Computed values

Calculations on Ga3TaSi2N4 (P-6m2) with r²SCAN+rVV10 yield a solar absorptance of a flat surface of 25 %, a negative of the ratio of the real to the imaginary part of the permittivity at 633 nm of 0.65, a R(633 nm) of 79 %, a luminous transmittance in daylight (10 nm film) of 47 % and a reflectance contrast between polarisations at 633 nm of 43 points.
With r²SCAN, we obtain for SnW3O9 (P6/mmm, no. 191) a majority-minus-minority spin polarisation of the current of 0.0 %, an ωp,min over all directions of 2.88 eV, a plasma frequency maximized over polarization directions of 6.42 eV, a bulk resistivity times mean free path, ρ0λ of 21.9 10⁻¹⁶ Ω m², a resistivity times electron mean free path along the axis where the product is smallest of 10.7 10⁻¹⁶ Ω m² and a ρ0λ along the worst transport axis of 46.3 10⁻¹⁶ Ω m².
With r²SCAN, we obtain for YRe2GeC (Cmcm, no. 63) a crystallographic density Dx of 11.31 g/cm^3, a cohesive energy Ec of 6.50 eV atom⁻¹ and a density of states at the Fermi level of 0.493 per eV per atom.
Calculations on Hg2Zn2(SO4)3 (C2/c) (no spin) with r²SCAN+rVV10 yield a mean atomic volume of 13.7 Å³ per atom.
With r²SCAN, we obtain for Ca3SnH2 (Cmcm, no. 63) an electron band mass of 0.31 mₑ.
Calculations on K4MgZnO4 (I222, no. 23) with r²SCAN yield a calculated band gap Eg of 3.09 eV.
Calculations on NaCu3S8 (R-3) with r²SCAN, for the best-conducting or the mean polarisation yield an energy of the lowest-lying plasmon mode for the most conducting or the mean polarization of 1.92 eV.
With r²SCAN+rVV10, we obtain for CsIr2As2 (I4/mmm, no. 139) a mean atomic volume of 23.5 Å³ per atom.
Calculations on W2Os2Al11 (P-1, no. 2) with r²SCAN yield a crystallographic density Dx of 7.58 g/cm^3, a cohesive energy Ec of 5.09 eV atom⁻¹ and a density of states at the Fermi level of 0.145 per eV per atom.
With r²SCAN, we obtain for Th2N2Se (P-3m1, no. 164) (temperature: 300) a lattice contribution to the thermal conductivity at 300 K, maximized over direction (Boltzmann equation, r2SCAN functional) of 19.07 W/(m K), a r2SCAN-BTE orientationally averaged lattice thermal conductivity at 300 K in the isotopically pure limit of 15.69 W/(m K), a four-phonon scattering fraction for heat-carrying modes at 300 K from the Boltzmann transport equation with r2SCAN of 6 % and a thermal-conductivity-weighted median phonon mean free path at 300 K from r2SCAN BTE calculations of 59.3 nm.
Calculations on Li2HgCl2 (I4/mmm) with an independent-particle absorption spectrum (r²SCAN+rVV10, shifted to HSE06's gap) yield an independent-particle electronic dielectric constant of 4.27, a Δn(ω→0) in the IPA of 0.140, an index of refraction n(λ → ∞) at the independent-particle level of 2.07, a difference in optical absorption threshold between polarizations of 0.28 eV and a calculated optical absorption edge minus bandgap of 1.65 eV.
With r²SCAN, we obtain for NbAs (P-6m2, no. 187) a crystallographic density Dx of 7.92 g/cm^3, a ΔE vs. competing phases of 6 meV/atom, a cohesive energy Ec of 5.44 eV atom⁻¹ and a density of states at the Fermi level of 0.18 per eV per atom. Experiment gives NbAs (tetragonal, I41md) a density of 7.93 g/cm³.
With HSE06, of the electrons alone, at long wavelengths, we obtain for Hg2Ge2O5 (C2, no. 5) a birefringence Δn of 0.374 and a refr. index of 1.796.
With r²SCAN, we obtain for Zr2Pd2GaBi (I-42d, no. 122) a mean atomic volume of 21.1 Å³ per atom.
Calculations on TcRuAl2 (Fm-3m, no. 225) (wavelength: 633, thickness: 10) with PBEsol, from the optical spectrum yield a Drude plasma frequency of 8.00 eV.
Calculations on Sc2PBr2 (P-3m1) with phonons alone in r²SCAN, at 300 K yield a r2SCAN electron mean free path at 300 K of 10.0 nm.
Calculations on LuZnAsO (R-3m, no. 166) with r²SCAN yield a mean atomic volume of 16.7 Å³ per atom.
Calculations on CrSeBr (P42/mmc) with r²SCAN yield a ΔHf of -0.93 eV atom⁻¹.
With r²SCAN, we obtain for Li2MnSn (Fm-3m, no. 225) a ΔHf of -0.20 eV atom⁻¹.
Calculations on BiSeBr (Pnma, no. 62) with r²SCAN+D4 (remark: without LO-TO splitting) yield an ω_max(Γ) of 192 cm-1. In the lab, BiSeBr (Pnma) shows a highest zone-centre phonon of 180 cm⁻¹ (film, Raman).
Calculations on SrSn3S4 (R3m, no. 160) with r²SCAN+rVV10 yield a magnetic moment per atom of 0.00 μ_B/atom.
Calculations on Ni3In2Ga (P6/mmm) with r²SCAN+rVV10 yield a mean atomic volume of 15.9 Å³ per atom.
Calculations on BeAs (I-4m2) with r²SCAN yield a crystallographic density Dx of 4.27 g/cm^3, a ΔE vs. competing phases of 10 meV/atom and a cohesive energy Ec of 3.52 eV atom⁻¹.
With r²SCAN+rVV10, we obtain for Sr3Ru(CN)4 (R3m, no. 160) a calculated band gap Eg of 1.96 eV.